First-principles data

* Cu12Sn3Sb (space group Pmm2): r2SCAN computed band gap 0.00 eV
* TiMoN2 (space group P-3m1), pressurized to 5 GPa: PBEsol computed band gap 0.00 eV
* CuPt-ordered InAlP2 (space group R3m), at 1 GPa: LDA computed band gap 1.23 eV; vs experiment: Al0.5In0.5P (alloy, F-43m): smallest direct gap 2.61 eV (film, 6e+17 carriers per cm³, p-type cladding layer in laser structure, photoreflectance)
* zincblende cadmium sulfide, pressurized to 2 GPa: HSE06 computed band gap 2.27 eV; vs experiment: CdS (cubic, F-43m) at ambient pressure: band gap 2.5 eV (298 K)
* hexagonal cadmium selenide: GW (G0W0@PBE) computed band gap 1.15 eV; vs experiment: band gap 1.8 eV (0 K)
* ZrTi5N6 (space group C2/m), +1.2% uniaxial strain along [100]: revTPSS computed band gap 0.00 eV
* LiRuZn2 (space group Fm-3m), at the lattice parameters of ScRuZn2: PBEsol computed band gap 0.00 eV
* ordered Hf0.2Zr0.8O2 (space group I4/mmm): WC computed band gap 3.37 eV
* In2ScSbSe2Te4, atomically thin sheet: PBE computed band gap 0.23 eV
* Ag2VNbO6 (space group Fm-3m): WC computed band gap 0.37 eV
* sulfur (space group P3121), (0001) plane strained biaxially by +1.5%: GW (G0W0@PBEsol) computed band gap 3.18 eV; vs experiment: unstrained S (Fddd): band gap 2.6 eV (300 K)
* Zn6SSe2Te3 (space group P3m1): PBE0 computed band gap 2.16 eV
* La2Y2Al2O9 (space group P3m1): mBJ computed band gap 3.33 eV
* YInN2 (space group P3m1), at the lattice parameters of ScInN2: HSEsol computed band gap 1.98 eV
* Co2Ni2PbGe (space group P3m1): TPSS computed band gap 0.00 eV
* hexagonal zinc selenide: PBE computed band gap 1.39 eV; vs experiment: band gap 2.8 eV (wurtzite, 0 K, direct)
* MgCd2SeTe2 (space group Cm), uniaxial [010] strain of +1.5%: HSE06@PBE computed band gap 1.86 eV
* Pb2Ge2Se3Te3 (space group Cm), uniaxial [010] strain of +3%: LDA computed band gap 0.00 eV
* ordered Hf0.5Zr0.5O2 (space group Pc): HSE06@PBE computed band gap 5.72 eV
* Y2InGaSe6 (space group P-6m2), at 2 GPa: HSE06 computed band gap 0.43 eV
* Ba2ScTaO6 (space group P4/mmm): PBE computed band gap 1.12 eV; vs experiment: Ba2ScTaO6 (Fm-3m): band gap 4.66 eV (powder, diffuse reflectance)
* 3C-SiC (space group F-43m): PBEsol0 computed band gap 2.94 eV; vs experiment: band gap 2.2 eV (β (cubic, diamond-type))
* Sr2InNbO6 (space group P4/mmm): HSE06@PBE computed band gap 1.97 eV
* ordered Al0.75Ga0.25P (space group P-43m): PBE+D4 computed band gap 1.63 eV